First-principles data

Calculations on AlScN2 (C2/m) (+1% biaxial strain in the (001) plane) with CHGNet 0.3.0 (machine-learned potential) yield a volume per atom of 10.1 A^3/atom. Calculations on FeNiB2 (I-4m2) with MACE-MPA-0 (machine-learned potential) yield a volume per atom of 7.8 A^3/atom. With revPBE, we obtain for rosiaite-type PbSb2O6 a volume per atom of 15.5 A^3/atom. When it is measured, the volume is 14.49 Å³/atom (diffraction). With r²SCAN, we obtain for MoNb2Si6 (C222) (-1.5% biaxial strain in the (001) plane) a volume per atom of 13.8 A^3/atom. Calculations on HfSiO4 (P321) with MACE-MPA-0 (machine-learned potential) yield a volume per atom of 20.6 A^3/atom. Experimentally, HfSiO4 (I41/amd) has a volume of 10.73 Å³/atom (diffraction). With PET-MAD-S 1.6 (machine-learned potential), we obtain for CdAs (Pbca) a volume per atom of 23.9 A^3/atom. Calculations on Ga4SeS3 (P3m1) (+3.6% biaxial strain in the (0001) plane) with PBE+D3(BJ) yield a volume per atom of 23.6 A^3/atom. Calculations on Si2SnGe (P31m) with SevenNet-0 (machine-learned potential) yield a volume per atom of 24.7 A^3/atom. Calculations on ZrSiO4 (P63mc) (+3% biaxial strain in the (0001) plane) with GGA-PBE yield a volume per atom of 24.3 A^3/atom. As measured, unstrained ZrSiO4 (I41/amd) has a volume of 10.90 Å³/atom (diffraction). Calculations on cubic perovskite CdCsF3 with PET-OMAD-S+D3(BJ) (machine-learned potential) yield a volume per atom of 17.4 A^3/atom. With GFN1-xTB (tight binding), we obtain for GeSi2 (Cm) (-1% uniaxial strain along [010]) a volume per atom of 22.6 A^3/atom. With PBE+D3(BJ), we obtain for fcc Cu a volume per atom of 11.4 A^3/atom. In experiments on Cu (Fm-3m), the volume is 11.58 Å³/atom (diffraction). With rigid-ion Morse (force field), we obtain for GeSiO4 (C2) (+3% biaxial strain in the (010) plane) a volume per atom of 17.9 A^3/atom. Calculations on Ni3FeMg2O8 (R-3m) with PBE+U yield a volume per atom of 10.6 A^3/atom. With LDA, we obtain for AuIrMn3Mo3 (Pm) a volume per atom of 13.3 A^3/atom. With GGA-PBEsol, we obtain for FeMo2B2 (P4/mbm) (+2% uniaxial strain along [100]) a volume per atom of 10.3 A^3/atom. Experimentally, unstrained FeMo2B2 (P4/mbm) has a volume of 10.60 Å³/atom (diffraction).